DFT results

DFT (PBEsol) predicts that SnRh$_6$W [P4/mmm, #123] has a mean atomic volume of 14.4 Å^3/atom.

PET-MAD-S 1.6 (machine-learned potential) predicts that ordered Cd$_{0.875}$Zn$_{0.125}$Se [P3m1, #156] has a mean atomic volume of 28.1 Å^3/atom.

BEEF-vdW gives Al$_2$Ge [P-3m1, #164] a mean atomic volume of 19.6 Å^3/atom.

DFT (PBEsol) predicts that VAg$_3$SSe$_3$ [R3m, #160] has a mean atomic volume of 26.8 Å^3/atom.

DFT (PBEsol) predicts that MgBaS$_2$O$_8$ [R-3, #148] ((10-10)-plane biaxial strain: +1.2%) has a mean atomic volume of 12.8 Å^3/atom.

DFT (PBEsol) predicts that ZnTi$_3$N$_2$ [P6$_3$/mmc, #194] has a mean atomic volume of 11.6 Å^3/atom.

rev-vdW-DF2 predicts that TeO2 [C2/c] has a mean atomic volume of 16.2 Å^3/atom. As measured, TeO2 (P41212) has a volume of 14.66 Å³/atom (diffraction).

r²SCAN+SOC predicts that InZn$_2$Zr$_3$ [P4/mmm, #123] has a mean atomic volume of 19.5 Å^3/atom.

r²SCAN+rVV10 predicts that NbLa$_2$AsO$_8$ [I-4m2, #119] has a mean atomic volume of 15.6 Å^3/atom.

WC predicts that LiK$_2$Sb [R3m, #160] has a mean atomic volume of 33.5 Å^3/atom.

DFT (PBEsol) gives GaAl7N4As4 [R3m] a mean atomic volume of 15.9 Å^3/atom.

vdW-DF-cx gives In$_2$GeTe [I-42d, #122] ((001)-plane biaxial strain: -0.8%) a mean atomic volume of 33.1 Å^3/atom.

SevenNet-0 (machine-learned potential) predicts that strontium orthostannate [Cmce, #64] has a mean atomic volume of 15.4 Å^3/atom.

r²SCAN+D3(BJ) predicts that ordered In$_{0.5}$Ga$_{0.5}$S$_{0.75}$Se$_{0.25}$ [Cm, #8] has a mean atomic volume of 24.7 Å^3/atom.

DFT (PBEsol) gives Co$_6$Ti$_4$ScLu [I4/mmm, #139] (P = 7.5 GPa) a mean atomic volume of 13.0 Å^3/atom.

MACE-MPA-0 (machine-learned potential) gives Ti$_2$In$_2$O$_7$ [C2/m, #12] ((001)-plane biaxial strain: -3%) a mean atomic volume of 13.8 Å^3/atom.

SCAN+rVV10 predicts that TlKS$_2$ [P-6m2, #187] has a mean atomic volume of 29.4 Å^3/atom.

WC predicts that CuAu-ordered CuInS2 [P-4m2] has a mean atomic volume of 20.7 Å^3/atom. Experimentally, CuInS2 (I-42d) has a volume of 21.22 Å³/atom (diffraction).

r2SCAN meta-GGA gives calcium hafnate [R-3, #148] a mean atomic volume of 13.5 Å^3/atom.

DFT (PBEsol) gives V2MoCr [Immm] a mean atomic volume of 13.0 Å^3/atom.

DFT (PBEsol) gives ordered In$_{0.8}$Al$_{0.2}$N [I-4m2, #119] a mean atomic volume of 14.3 Å^3/atom.

r2SCAN meta-GGA gives GaCa$_2$AgSe$_4$ [I-42m, #121] a mean atomic volume of 30.0 Å^3/atom.

r2SCAN meta-GGA predicts that ordered Sn$_{0.5}$Ge$_{0.5}$S$_{0.5}$Se$_{0.5}$ [R3m, #160] ((0001)-plane biaxial strain: +1.5%) has a mean atomic volume of 24.7 Å^3/atom.

BEEF-vdW gives NbW3S8 [R-3m] a mean atomic volume of 19.9 Å^3/atom.